{"compound": "W3Se2Te4", "space_group": "P3m1", "method": "r2SCAN+rVV10", "remark": "without LO-TO splitting", "highest phonon wavenumber at q = 0 (without LO–TO splitting) [cm^-1]": 292}
{"compound": "YCuMnGe2", "space_group": "I-4m2", "system": "+1.5% uniaxial strain along [110], other dimensions held", "method": "PBEsol", "net magnetic moment μ [μB per atom]": 0.62}
{"compound": "BSiSbN₄", "space_group": "R3", "method": "MACE-MPA-0 (machine-learned potential)", "remark": "without LO-TO splitting", "highest phonon wavenumber at q = 0 (without LO–TO splitting) [cm^-1]": 966}
{"compound": "Pb₂MgGe₂S₅", "space_group": "R3m", "method": "r2SCAN", "electron effective mass m* [m_e]": 0.29}
{"compound": "Y₂CdO₄", "space_group": "Cmcm", "method": "r2SCAN+D3(BJ)", "atomic volume [Å3/atom]": 13.8}
{"compound": "Cu₄AuZr", "space_group": "F4̄3m", "method": "HSE06", "calculated band gap [eV]": 0.00}
{"compound": "In₂AuPd", "space_group": "P3̄m1", "system": "(0001) in-plane biaxial strain of +1.5%", "method": "LDA", "electronic DOS in a window of about ±0.2 eV centered on the Fermi energy [states/eV per atom]": 0.415, "avg. Fermi velocity v_F [10⁵ m/s]": 9.284, "elastic strain energy [meV/atom]": 4.522, "avg. in-plane stress (+ = tension) [GPa]": 2.449}
{"compound": "Ti4N3O", "space_group": "Cmmm", "system": "on the lattice of Zr4N3O", "method": "r2SCAN+SOC", "electronic DOS in a window of about ±0.2 eV centered on the Fermi energy [states/eV per atom]": 0.476}
{"compound": "SnCuF₆", "space_group": "P1̄", "method": "SCAN+rVV10", "maximum local spin moment [Bohr magnetons]": 0.833}
{"compound": "W₂Ta₃", "space_group": "R3̄m", "method": "OFR2", "electronic DOS in a window of about ±0.2 eV centered on the Fermi energy [states/eV per atom]": 0.844}
{"compound": "Sr₄SbAs", "space_group": "Cmcm", "method": "LDA", "ΔH_f [eV per atom]": -1.00}
{"compound": "MgMnNi4Au2N2", "space_group": "I4/mmm", "system": "-3% biaxial strain in the (100) plane, other dimensions held", "method": "r2SCAN", "remark": "not the ground state; without LO-TO splitting", "highest phonon wavenumber at q = 0 (without LO–TO splitting) [cm^-1]": 723}
{"compound": "ZnAgNaS₂", "space_group": "P3m1", "method": "PET-OMat-S (machine-learned potential)", "remark": "doubtful: the cell is unstable against strain in DFT", "bulk modulus B_0 [GPa]": 31}
{"compound": "Ni₅Ti", "space_group": "Cmmm", "system": "-2% [001] uniaxial strain", "method": "PBEsol", "lowest q = 0 optical phonon frequency ν_opt (minus sign if imaginary) [cm^-1]": 176.4}
{"compound": "AlCu₂Ba", "space_group": "R3̄m", "method": "AM05", "ΔH_f [eV per atom]": -0.16}
{"compound": "Zn₂Mg₂Na₄Sb₃As", "space_group": "Fmm2", "method": "HSE06", "remark": "doubtful: the cell and its end members may not have kept one structure", "mixing energy relative to Na₂MgZnAs₂ and Na₂MgZnSb₂ in the P4̄m2 structure [meV/atom]": 1.576}
{"compound": "PdTe₂", "space_group": "Pa3̄", "method": "SOGGA", "atomic volume [Å3/atom]": 23.3, "experiment": "PdTe2 (P-3m1): volume = 23.90 Å³/atom (113 K, diffraction)"}
{"compound": "CdAs₂", "space_group": "Pna2₁", "method": "rSCAN", "atomic volume [Å3/atom]": 27.5}
{"compound": "Ca4MgZnP2As2", "space_group": "Cm", "method": "LDA+U", "remark": "doubtful: it includes the strain energy of another functional's geometry", "mixing energy relative to Ca₂MgPAs and Ca₂ZnPAs in the Cmc21 structure [meV/atom]": 5.125}
{"compound": "ScTaO4", "space_group": "I-4m2", "method": "HSE06", "calculated band gap [eV]": 3.73}
{"compound": "YRbS₂", "space_group": "P6₃/mmc", "method": "rev-vdW-DF2", "lowest q = 0 optical phonon frequency ν_opt (minus sign if imaginary) [cm^-1]": 50.34}
{"compound": "NbAg₂BaS₄", "space_group": "I222", "method": "HSE06", "atomic volume [Å3/atom]": 25.1}
{"compound": "InAuNi₂", "space_group": "P4/mmm", "system": "using the Pd₂AuIn cell parameters", "method": "LDA", "remark": "doubtful", "avg. Fermi velocity v_F [10⁵ m/s]": 2.879}
{"compound": "Be₃CdS₂Te₂", "space_group": "Pm", "method": "HSE06", "lowest q = 0 optical phonon frequency ν_opt (minus sign if imaginary) [cm^-1]": 60.05}